Fe2(PO4)Cl (C2/c): calculated and measured properties

### Volume
| source | value | notes |
|---|---|---|
| measured | 13.54 Å³/atom | diffraction |
| r²SCAN+U | 13.69 Å³/atom | calculated |